First-principles data

r²SCAN+rVV10 gives PbHfO3 (Pnma) a volume of 14.4 Å3/atom. In experiments on PbHfO3 (Pbam), the volume is 14.10 Å³/atom (100 K, diffraction).